First-principles data

Formula	Symmetry	Case	Theory	Remark	Result	measured
potassium mercury bismuth antimonide (K₂Hg₂BiSb)	P-6m2, No. 187	neutral Hg-on-Bi antisite, relative to the pure elements, supercell of 24 atoms	MACE-MPA-0 (machine-learned potential)	-	formation energy 0.24 eV	-
scandium indium aluminum nitride (Sc₃InAlN₅)	I4mm, No. 107	(110) face, 8.9-Å-thick slab	MS2	doubtful: it includes the strain energy of another functional's geometry	surface energy σ 1.07 J/m^2	-
Ge₂CSi₃N₈	Pm, No. 6	-	r²SCAN	doubtful: the cell and its end members may not have kept one structure	energy relative to the composition-weighted average of Ge₃Si₃N₈ and C₃Si₃N₈ in their Pm forms -3.226 meV per atom	-
lanthanum boride (LaB₁₂)	Fm-3m, No. 225	-	PET-MAD-S 1.6 (machine-learned potential)	-	V/N 8.4 Å³/atom	-
zinc-blende ZnSe	-	(110) face, 10.1-Å-thick slab	GGA-PBEsol	-	conduction band minimum below the vacuum level 3.88 eV	electron affinity 4.12 eV ((110) face, photoemission ionisation energy minus band gap)
tungsten molybdenum nitride (WMoN₂)	Imm2, No. 44	(100) face, 8.5-Å-thick slab	GGA-PBEsol	-	surface energy σ 2.18 J/m^2	-
Pb₂SSe	P4mm, No. 99	(110) face, 12.3-Å-thick slab	GGA-PBEsol	-	conduction band minimum below the vacuum level 3.45 eV	-
Cd2Zn2S3Se	P3m1	neutral Se vacancy, 32-atom cell, from the pure elements	DFT-LDA	doubtful: it includes the strain energy of another functional's geometry	formation energy 4.57 eV	-